First-principles data

According to MS2, ZrWN$_2$ (P$\bar{6}$, hexagonal) has a calculated band gap of 0.0 eV. According to HSE06@PBE, the (11-20) surface of Ca3SSe2 (P-6m2) (4.1 Å film) has a calculated band gap of 3.5 eV. According to PBEsol, the (100) surface of CsCNS (Pnma, orthorhombic) (film thickness 8.2 Å) has an ionization potential of 5.5 eV. At the PBEsol level, the (11-20) surface of Ga2PAs (P3m1) (7.9 Å film) (remark: doubtful: it includes the strain energy of another functional's geometry) shows an E$_{surf}$ of 0.7 J m-2. At the r2SCAN level, an isolated sheet of W$_3$Te$_2$S$_4$ shows a highest Γ-point phonon frequency of the simulation cell of 401.1 1/cm. In the lab, Si3N4 (amorphous) shows an electron affinity of 2 eV. According to PBEsol, the (0001) surface of beta-trisilicon tetranitride (film thickness 5.8 Å) has an electron affinity χ of 3.9 eV. According to LDA, the (100) surface of orthorhombic NiGe (Pnma) (10.5 Å film) has a mean density of states in a window of roughly ±0.2 eV centred on E$_F$ of 0.434 states/eV per atom. According to PBE, the (001) surface of CuP$_2$ (copper diphosphide) (P2$_1$/c, monoclinic) (film thickness 3.5 Å) has an E$_{surf}$ of 0.8 J m-2. At the PBEsol level, the (11$\bar{2}$0) surface of ZrMoN$_2$ (P$\bar{6}$m2, hexagonal) (film thickness 7.4 Å) shows an average nearest-neighbor distance ⟨d$_{NN}$⟩ of 2.093 angstrom, a geometric slab thickness excluding atomic radii of 6.085 angstrom and a separation of the closest pair of atoms of 2.011 angstrom. At the PBE+D3(BJ) level, a sheet of HfZrSe3Te (Pm) (1 layer) shows a ΔH$_f$ of -1.1 eV/atom. According to PBEsol, HfZrGeSiO8 (I-4) has a Voigt–Reuss–Hill shear modulus of 98.16 GPa, an E$_{VRH}$ of 258.7 GPa, a C11 of 422.5 GPa, a C12 of 191.5 GPa, a C13 of 146.9 GPa and a C33 of 337.1 GPa. According to LDA, ZrTiN$_2$ (R$\bar{3}$m, rhombohedral) has a mean density of states in a window of roughly ±0.4 eV centred on E$_F$ of 0.361 states/eV per atom. According to PBE+U, Li$_2$MnSiO$_4$ (dilithium manganese silicate) (Fmm2, orthorhombic) has a calculated maximum gap around the Fermi energy of 3.146 eV and a calculated occupied-unoccupied gap of 3.146 eV. According to WC, FePtNi (P3m1, trigonal) has a mean density of states in a window of roughly ±0.4 eV centred on E$_F$ of 0.965 states/eV per atom, a spin polarisation in the vicinity of the Fermi level of -48.26 % and a max. atomic spin moment m$_s$ of 2.784 μB. At the r2SCAN level, TaSe2 (P63/mmc) shows a mean density of states in a window of roughly ±0.2 eV centred on E$_F$ of 0.774 states/eV per atom. According to PBEsol, the (0001) surface of VGaSb (P3$_1$12, trigonal) (film thickness 11.6 Å) has a work function φ of 4.2 eV. According to vdW-DF-cx, manganese at the molybdenum position in MoF$_3$ (molybdenum(III) fluoride) (R$\bar{3}$c, rhombohedral) (1/8 substitution) has a M$_{tot}$ per cell of 3 μB and a max. atomic spin moment m$_s$ of 4.507 μB. In the lab, NiSi (Pnma) shows a volume of 12.10 Å³/atom (diffraction). At the PET-OMat-S (machine-learned potential) level, B20 nickel monosilicide (P2$_1$3, cubic) shows a cell volume per atom of 11 Å³/atom. At the r2SCAN level, the (11$\bar{2}$0) surface of CdZnSeTe (R3m, rhombohedral) (film thickness 6.4 Å) shows an electron affinity χ of 3.7 eV. At the PBE level, In$_2$V$_2$O$_3$S$_3$ (C2, monoclinic) shows a ΔH$_f$ of -1.2 eV/atom. At the rev-vdW-DF2 level, an isolated sheet of CdCl2-type cobaltous chloride (layer number N = 1) shows a cleavage energy E$_{cl}$ of 0.2 J m-2. According to r2SCAN, a film, in (001) orientation, of Nb (columbium) (film thickness ~10 Å) has a mean density of states in a window of roughly ±0.2 eV centred on E$_F$ of 0.907 states/eV per atom. According to r2SCAN, Al$_2$AsN (P4/mmm, tetragonal) (remark: doubtful) has a mean density of states in a window of roughly ±0.4 eV centred on E$_F$ of 0.113 states/eV per atom. According to r2SCAN, the (111) surface of fluorite-type CoSi2 (Fm-3m) (12.4 Å film) has an E$_{surf}$ of 1.7 J m-2. According to r2SCAN, the (010) surface of GeSiO$_4$ (Cmmm, orthorhombic) (film thickness 12.3 Å) has an electron affinity χ of 5.2 eV. According to PBE, germanium at the silicon position (next to 2 Co and 2 Ni) in Co$_3$NiSi$_8$ (Cmmm, orthorhombic) (doped with 12.5% germanium) has a mean density of states in a window of roughly ±0.4 eV centred on E$_F$ of 0.300 states/eV per atom. According to PBE, a neutral Li interstitial in HfZrTiGeO8 (I-4) (24-atom cell) has a M$_{tot}$ per cell of 1 μB and a max. atomic spin moment m$_s$ of 0.391 μB. Experiment gives CuAl (C2/m) a volume of 14.03 Å³/atom (diffraction). According to PBE, CuAl (P4/mmm, tetragonal) has a cell volume per atom of 14 Å³/atom. At the PBE level, magnesium at the scandium position in C15 ScAl$_2$ (Fd$\bar{3}$m, cubic) (1/8 substitution) shows a mean density of states in a window of roughly ±0.4 eV centred on E$_F$ of 0.509 states/eV per atom. At the PBE level, the (11$\bar{2}$0) surface of Al$_2$CS (R3m, rhombohedral) (film thickness 6.9 Å) shows an average nearest-neighbor distance ⟨d$_{NN}$⟩ of 2.007 angstrom, a geometric slab thickness excluding atomic radii of 5.622 angstrom and a separation of the closest pair of atoms of 1.853 angstrom. According to PW91, the (11-20) surface of GeC (R-3m) (9.8 Å film) has a work function φ of 4.6 eV. At the RPBE+D3 level, Ge$_2$SnSiO$_8$ (P1, triclinic) (remark: doubtful: it includes the strain energy of another functional's geometry) shows a formation energy referenced to the P21 phases of GeSiO$_4$ and GeSnO$_4$ of 2.879 meV atom⁻¹.